Simulation summary

Formula  Space group  Case  Functional  Remark  Result  measured
Cr2O3 (chromia)  No. 71  spins up-up-down  HLE17  -  magnetization M 0.4 Bohr magnetons per atom  -
Pd3Ni3Ag2AuSn6  R3  -  PET-OMat-S (machine-learned potential)  without LO-TO splitting  top zone-centre optical mode 230 cm^-1  -
AuScSe2  No. 156  on the lattice of AgScSe2  r²SCAN  -  directionally averaged hole effective mass (harmonic mean) 0.314 m0  -
SnZnS2  No. 186  -  r²SCAN+rVV10  -  calculated bandgap energy 1.2 eV  -
Mg3Hg2STe4  R3m  -  r²SCAN  -  calculated direct band gap 0.777 eV  -
Fe2CoPt3  No. 65  at 10 GPa  r²SCAN  -  volume per atom 13 Å3/atom  -
Hf3FeIr2  No. 123  +2.4% biaxial strain in the (001) plane  PBEsol+DMFT  -  max. long-lived d moment (PM state) 0.839 μ_B; largest unscreened (instantaneous) d-shell local moment 1.854 μ_B; ratio of the quasiparticle effective mass to the band mass 1.611  -
FeSi5  I4/mcm  on the lattice of FeGa5  HSE  -  DOS within ~0.4 eV of E_F 0.281 states/eV per atom; spin polarisation of the electronic states near the Fermi level 37.99 %; largest local magnetic moment (spin contribution) 2.986 μ_B  -
AuCu4Ni2  No. 2  -  PET-OMat-S (machine-learned potential)  -  heat of formation 0.0 eV per atom  -
InCoGaF6  No. 5  -  r²SCAN  -  heat of formation -2.4 eV per atom  -
Ba3FeTa2O9  No. 164  -1.5% biaxial strain in the (0001) plane  PBEsol+DMFT  -  max. long-lived d moment (PM state) 3.829 μ_B; largest unscreened (instantaneous) d-shell local moment 3.856 μ_B  -
Mo2ReS4Se2  No. 8  -1.5% biaxial strain in the (001) plane  rev-vdW-DF2  -  volume per atom 18 Å3/atom  -
Y4PtGa3  No. 44  at 1 GPa  HSE  -  volume per atom 23 Å3/atom  -
PbSnO3  C2/m  +1.5% biaxial strain in the (001) plane, other dimensions held  TM  -  calculated direct band gap 2.238 eV  unstrained PbSnO3 (Fd-3m): band gap = 2.8 eV (powder, UV-vis diffuse reflectance)
Pb6Se5  No. 12  -  MACE-MPA-0 (machine-learned potential)  -  Hill-averaged shear modulus G_H 12.57 GPa; VRH Young's modulus 32.75 GPa; Poisson's ratio (Voigt–Reuss–Hill average) 0.302; aggregate compressional wave velocity V_P 2.355 km/s; v_t (polycrystal) 1.253 km/s; Debye temperature derived from elastic moduli 132.9 K  -
B2PAs  R3m  +2.4% biaxial strain in the (10-10) plane, other dimensions held  WC  -  calculated bandgap energy 0.8 eV  -
CdCN2 (cadmium cyanamide)  No. 166  +2.4% shear strain between [11-20] and [0001]  r²SCAN  -  strain-induced change in total energy 0.295 meV atom⁻¹; stress in shear 0.243 GPa  -
Mg8TiSi3S16  Pm  -  r²SCAN  -  crystallographic density D_x 2.469 g/cm³; average distance from each atom to its closest neighbor 2.274 Å; unit-cell parameter a 5.953 Å; cell parameter along the b axis 7.443 Å; cell length c 12.74 Å; β (conventional cell) 90.10 °  -
NiTa2Se6  No. 12  -  GGA-PBEsol  -  DOS within ~0.2 eV of E_F 0.218 states/eV per atom  -
C5H5FIN  No. 11  -  r²SCAN+D3(BJ)  doubtful  directionally averaged hole effective mass (harmonic mean) 2.336 m0  -
Ta8Pb  No. 139  -  HSE  -  calculated bandgap energy 0.0 eV  -
BaZnGe2O6  R-3  -  GGA-PBEsol  -  ε(0) 11  -
C16H6Cl2N4  No. 14  at 4 GPa  LDA  -  volume per atom 9 Å3/atom  C16H6Cl2N4 (P21/c) at ambient pressure: volume = 11.69 Å³/atom (296 K, diffraction)
TiCo5  No. 8  +1.5% biaxial strain in the (010) plane, other dimensions held  MACE-MPA-0 (machine-learned potential)  -  strain-induced change in total energy 6.280 meV atom⁻¹; ⟨σ_∥⟩ (tension positive) 5.585 GPa  -
ordered Zn0.5Hg0.5S0.5Se0.5  No. 156  -3% biaxial strain in the (10-10) plane  GGA-PBEsol  -  volume per atom 23 Å3/atom  -
Ti5Ir3  No. 229  -  vdW-DF  -  DOS within ~0.2 eV of E_F 0.964 states/eV per atom  -
InSbSSe2  No. 156  +1% uniaxial strain along [11-20]  r²SCAN+D3(BJ)  -  calculated bandgap energy 0.6 eV  -
ScInN2  P3m1  -3.6% uniaxial strain along [0001]  r²SCAN  -  calculated direct band gap 1.138 eV  -
B2 W0.5Mo0.5  -  +2% biaxial strain in the (001) plane, other dimensions held  r²SCAN  without LO-TO splitting  top zone-centre optical mode 172 cm^-1  -
KNiGaF6  P312  -  GGA-PBEsol  -  largest local magnetic moment (spin contribution) 1.693 μ_B; median of the optical transition energies 12.99 eV  -
Ba2SnTiO6  No. 123  started as Pmm2  HSEsol  -  calculated direct band gap 4.387 eV  -
NbCo3Te4  No. 215  -  LDA  -  DOS within ~0.2 eV of E_F 0.740 states/eV per atom  -